Simulation summary

formula & space group & system & theory & remark & ionization potential [eV] & experiment \\
\hline
Mg$_2$CdZnO$_4$ (11-20) surface & P3m1 & 8.3 Å film & PBEsol & - & 5.68 & - \\
Al4TeSeS2 & - & neutral Te vacancy in a sheet, 32-atom cell & PBEsol & doubtful & 5.49 & - \\
t-ZrO$_2$ (100) surface & - & 7.2 Å film & HSE06@PBE & - & 7.21 & - \\
InTe (101) surface & I4/mcm & 5.4 Å film & PBEsol & - & 4.69 & - \\
InGaTe2 & R-3m & (11-20) surface, 4.2 Å film & MS2 & - & 5.21 & - \\
Sr2OS & R-3m & (11-20) surface, 5.9 Å film & PBE & - & 3.83 & - \\
LaLuO$_3$ (11-20) surface & P3m1 & 5.6 Å film & PBEsol & - & 3.99 & - \\
AgCuS (100) surface & Cmcm & 3.9 Å film & PBE & - & 5.39 & - \\
MgZnO$_2$ (11-20) surface & R-3m & 6.1 Å film & PBE+D3(BJ) & - & 4.72 & - \\
Hf$_2$ZrS$_6$ & C2/m & 2D sheet, 1 layer & PBE+D3(BJ) & - & 6.35 & - \\
Ta2O5 & Pmmn & (010) surface, 6.5 Å film & HSE06@PBE & - & 6.83 & - \\
Ge$_2$SiC (11-20) surface & P3m1 & 7.1 Å film & PBE & - & 4.40 & - \\
hexagonal CdTe (11-20) surface & - & 11.7 Å film & PBE+D3 & - & 5.34 & CdTe (phase not stated): ionisation energy 5.78 eV (photothreshold) \\
3R-WS$_2$ & R3m & 2D sheet, 2 layers & LDA & doubtful & 5.42 & WS2 (R3m): ionisation energy 5.74 eV (film, 1 layer) \\
Cd3HgTe4 & Cm & (010) surface, 4.6 Å film & LDA & - & 5.58 & - \\
zinc-blende MgSe (110) surface & F-43m & 6.3 Å film & HSE06@PBE & - & 6.60 & - \\